First-principles data

formula & space group & case & functional & remark & result & measured \\
\hline
IrCu5Al & R3m & - & r2SCAN & - & mean atomic volume 12.5 Å3/atom & - \\
Cu$_{5}$PdNi$_{2}$ & #139 & - & r2SCAN & - & stiffness matrix element C33 220.5 GPa; stiffness matrix element C44 100.9 GPa; Poisson's ratio (Hill) 0.345; v$_{L}$ (polycrystal) 5.232 km/s; polycrystalline shear wave velocity 2.545 km/s; Θ$_{D}$ (elastic) 375.8 K & - \\
NaGaSbH & #186 & - & HSE06 & - & computed band gap 1.64 eV & - \\
MgAsP & #21 & +1.5% shear, axes [001] and [010] & PBEsol & - & strong-absorption onset (α = 10 μm⁻¹) 1.970 eV; power reflection coefficient at 589 nm 40.13 %; n(589 nm) 4.364; k (589 nm) 0.620; n(193 nm) 1.217; k (193 nm) 2.436 & - \\
Ca2BiSbO6 & C2/m & - & SevenNet-l3i5 (machine-learned potential) & - & mean atomic volume 14.4 Å3/atom & - \\
Nb$_{2}$Ru & #140 & - & LDA & - & mean atomic volume 16.4 Å3/atom & - \\
MgCu$_{2}$TiSe$_{4}$ & #82 & - & HSE06 & - & calculated density 4.634 g cm⁻³; ⟨d$_{NN}$⟩ 2.433 Å; a-axis lattice constant 5.696 Å; c-axis length 11.38 Å; ⟨d$_{NN}$⟩ (Se site, 4-fold coordination) 2.467 Å & - \\
SiBi4Te7 & P-3m1 & - & EV93 & - & electron band mass 0.17 mₑ & - \\
Rb2SrCdP2 & P-4m2 & - & HSE06 & - & mean atomic volume 31.7 Å3/atom & - \\
Pd2Ni2GeSi & P4mm & - & HSE06 & - & computed band gap 0.00 eV & - \\
FeTi2Si2 & P4/mbm & - & BEEF-vdW & - & net spin moment 0.19 μ_B/atom & - \\
In$_{3}$AlP$_{3}$As & #25 & - & PBEsol & - & E$_{f}$ -0.27 eV per atom & - \\
C$_{3}$H$_{12}$GaN & #160 & 8 GPa & rVV10 & - & mean atomic volume 6.9 Å3/atom & C3H12GaN (R3m) at ambient pressure: volume = 9.78 Å³/atom (150 K, diffraction) \\
TiO2(B) & C2/m & +4.5% shear strain between [001] and [010] & SevenNet-0 (machine-learned potential) & - & strain energy per atom 3.860 meV per atom; stress in shear 2.266 GPa & - \\
MnIrCoAl & #131 & - & HSE06 & - & net spin moment 1.23 μ_B/atom & - \\
FeTeBr & #160 & - & HSE06 & not the ground state; doubtful: it includes the strain energy of another functional's geometry & E$_{f}$ -0.20 eV per atom & - \\